Computed values

Crystal & Symmetry & Case & Functional & Result & expt. \\
\hline
FeCsO$_2$ & Fd$\bar{3}$m, #227 & - & r2SCAN+U & magnetic moment 0.0 μB/atom & - \\
VMn$_3$O$_4$ & Cmmm, #65 & start: HSE06 & DFT (HSE06) & bandgap of the HSE06 calculation used as input to G0W0 2.14 eV & - \\
ScAlP & P4/nmm & - & r2SCAN+rVV10 & enthalpy of formation -0.9 eV per atom & - \\
FePO$_4$ (ferric phosphate) & I4$_1$/amd, #141 & - & r2SCAN+U & bulk modulus B 180 GPa & FePO4 (P3121): bulk modulus 24.2 GPa (high-pressure neutron powder diffraction) \\
HfGaSbO$_6$ & P321, #150 & - & r2SCAN+rVV10 & mass per unit volume 7.69 g/cm3; decomposition energy ΔE$_d$ (compound minus competing phases) 29 meV per atom; cohesive energy 5.80 eV per atom & - \\
Al$_3$MnGe & Pmm2, #25 & - & r2SCAN meta-GGA & enthalpy of formation -0.1 eV per atom & - \\
PdNi$_2$Co$_2$As & Cmcm, #63 & - & r2SCAN meta-GGA & magnetic moment 0.7 μB/atom & - \\
HfO$_5$C$_2$ & R$\bar{3}$m, #166 & - & r2SCAN+rVV10 & mass per unit volume 3.63 g/cm3; decomposition energy ΔE$_d$ (compound minus competing phases) 167 meV per atom; cohesive energy 6.60 eV per atom & - \\
ZnGeF$_4$ & Cc, #9 & - & r2SCAN meta-GGA & magnetic moment 0.0 μB/atom & - \\
RuFeCaO$_4$ & P2$_1$/c, #14 & - & r2SCAN+U & atomic volume 11 A^3/atom & - \\
YVO$_4$ (yttrium orthovanadate) & P2$_1$/c, #14 & (110) surface & r2SCAN meta-GGA & surface energy per unit area 0.5 J/m² & - \\
PtFe$_2$MnB$_2$ & I4$_1$md, #109 & - & r2SCAN meta-GGA & bulk modulus B 207 GPa & - \\
Mo5N4 & Pmm2 & - & r2SCAN meta-GGA & enthalpy of formation -0.4 eV per atom & - \\
BiCa$_2$SrN$_3$ & Cmm2, #35 & - & r2SCAN meta-GGA & enthalpy of formation -0.8 eV per atom & - \\
AlZnRbF$_6$ & Imma, #74 & - & G0W0 from r2SCAN & minimum direct G0W0 band gap (r2SCAN starting point) 9.76 eV; ΔE$_g$ (direct minus fundamental, G0W0 from r²SCAN) 0.00 eV & - \\
B$_5$C$_2$ & Aea2, #41 & - & AFQMC on cohesion (with the RPA's size correction) & cohesive energy from auxiliary-field quantum Monte Carlo 6.55 eV per atom; relative correlation contribution to the cohesive energy 27 % & - \\
Co$_3$Mn & P6$_3$/mmc, #194 & - & DFT (PBEsol) & bulk modulus B 224 GPa & - \\
fluorite-type Ga$_2$Pt & Fm$\bar{3}$m, #225 & - & DFT (PBEsol) & G 23 GPa; elastic modulus 65 GPa & - \\
GaCr$_3$ & Pm$\bar{3}$n, #223 & - & DFT (PBEsol) & atomic volume 12 A^3/atom & volume 12.58 Å³/atom (diffraction) \\
VLaF$_7$ & P$\bar{1}$, #2 & - & r2SCAN+U+rVV10 & mass per unit volume 4.52 g/cm3; decomposition energy ΔE$_d$ (compound minus competing phases) 6 meV per atom & - \\
NiSiO4 & C2/m & - & r2SCAN+U & enthalpy of formation -1.9 eV per atom & - \\
Cu3FeIn2Te6 & P-4m2 & - & r2SCAN+rVV10 & maximum local moment m$_{max}$ 3.42 μB; μ_0M_s 0.00 T; energy change from FM to the most stable non-FM ordering -301 meV per magnetic atom & - \\
V$_2$HfCr$_4$Sc$_2$Ba$_4$As$_2$O$_8$ & P4/mmm, #123 & - & r2SCAN meta-GGA & enthalpy of formation -2.3 eV per atom & - \\
GaIrSr & P4/nmm, #129 & - & r2SCAN meta-GGA & magnetic moment 0.0 μB/atom & - \\